- KNaPrTaO5 (P4/nmm): r2SCAN+rVV10 elastic shear modulus 40 GPa, Young's modulus 105 GPa
- BaBiBS4 (C2/m): GGA-PBE volumetric mass density 4.43 g/cm^3, E_compound − E_competing phases 7 meV/atom, cohesion energy 4.23 eV/atom
- WMo3O12 (Pm): HSE calculated energy band gap 0.00 eV
- vanadium osmium boride (VOsB4) (Pmma): GGA-PBE average volume per atom 8.8 Å³/atom
- Mn4Al11 (P-1): r²SCAN maximum on-site magnetic moment 2.62 μB, saturation magnetisation μ_0M_s 0.12 T, absolute spin polarisation at the Fermi level 10 %
- LuSbO4 (P2_1/c): r²SCAN average volume per atom 12.1 Å³/atom
- K3GaAs2 (Ibam): r²SCAN electronic part of the relative permittivity at the r²SCAN level 6.52
- Te2Cl (C2/m): r2SCAN+rVV10 formation enthalpy -0.30 eV/atom
- beryllium scandium sulfide (Be3Sc2S6) (P2/m): r²SCAN formation enthalpy -1.48 eV/atom
- Ta3SBr7 (Cm): r2SCAN+rVV10 formation enthalpy -1.09 eV/atom
- Pb2PtI6 (P-1): r2SCAN+rVV10 formation enthalpy -0.52 eV/atom
- magnesium beryllium oxide (MgBe3O4) (Pmn2_1): evGW0 from r2SCAN minimum vertical QP gap in eigenvalue-only self-consistent GW with fixed W (evGW0) 9.64 eV
- Li2SiP2 (Cc): HSE average volume per atom 17.1 Å³/atom
- TiNiAl intermetallic (P4_122): r²SCAN volumetric mass density 5.35 g/cm^3, E_compound − E_competing phases 25 meV/atom, cohesion energy 4.86 eV/atom, electronic density of states at the Fermi level N(EF) 0.96 per eV per atom
- lead fluoride (PbF2) (P6_3mc): HSE calculated smallest direct band-gap energy Eg,dir 5.92 eV, volumetric mass density 7.71 g/cm^3, E_compound − E_competing phases 55 meV/atom; vs observed: PbF2 (cubic, Fm-3m): band gap = 5.0 eV; PbF2 (phase not stated): density = 8.37 g/cm³ (293 K)
- zinc indium phosphide (Zn4InP) (F-43m): HSE formation enthalpy 0.29 eV/atom
- cesium thallium telluride (CsTlTe2) (I4/mcm): r2SCAN+rVV10 calculated smallest direct band-gap energy Eg,dir 1.01 eV
- CsFeGeO4 (I-4), transition: Néel: r2SCAN fit to orders, Monte Carlo T_N from exchange constants fitted to spin-configuration energies 39 K
- Gd2PdZn intermetallic (Fm-3m): GGA-PBE calculated energy band gap 0.00 eV
- barium chromium technetium oxide (Ba2CrTcO6) (Fm-3m): r2SCAN+U volumetric mass density 6.82 g/cm^3, E_compound − E_competing phases 3 meV/atom, electronic density of states at the Fermi level N(EF) 0.37 per eV per atom
- BaTiFeAs2 (P3m1): r²SCAN formation enthalpy -0.83 eV/atom
- potassium rhodium zinc phosphide (KRh4Zn2P2) (P4/mmm), compare: mixture: PBE against the same mixture ΔE_PBE vs. competing-phase mixture 36 meV/atom
- thorium iridium silicide (ThIr3Si2) (P6/mmm): r²SCAN minimum plasma energy ħω_p over all directions 3.08 eV, highest Drude plasma frequency along any direction 9.24 eV, √⟨v_F²⟩ 9.29 10⁵ m/s, ρλ product 14.0 10⁻¹⁶ Ω m², product of bulk resistivity and mean free path along the most favourable axis 6.1 10⁻¹⁶ Ω m², (ρλ)_max (worst axis) 40.1 10⁻¹⁶ Ω m²
- dolomite CaMg(CO3)2: PBE0 net magnetization 0.00 Bohr magnetons per atom
- RbLiMn2Bi2 (P4/nmm): r2SCAN+rVV10 average volume per atom 28.2 Å³/atom
- Na2Tl2SI2 (I4/mmm): DD-RSH-CAM with spin-orbit coupling calculated bandgap difference (lowest direct − fundamental, DD-RSH-CAM) 0.51 eV
- lead indium tantalum oxide (Pb2InTaO6) (Fm-3m): DD-RSH-CAM with spin-orbit coupling calculated bandgap difference (lowest direct − fundamental, DD-RSH-CAM) 0.00 eV
- Li3WO3F3 (Cm): r2SCAN+rVV10 average volume per atom 10.7 Å³/atom
- Ba2CaMoO6 (I4/m): GGA-PBEsol average volume per atom 14.4 Å³/atom; vs observed: Ba2CaMoO6 (Fm-3m): volume = 14.71 Å³/atom (diffraction)
- cesium bromide (CsBr7) (R-3m): HSEsol calculated energy band gap 2.27 eV
- zinc hafnium fluoride (ZnHfF6) (P312): r²SCAN volumetric mass density 5.58 g/cm^3, E_compound − E_competing phases 21 meV/atom, cohesion energy 5.14 eV/atom
- Ca3Mn2Si3O12 (I4_1/a): r2SCAN+U formation enthalpy -3.03 eV/atom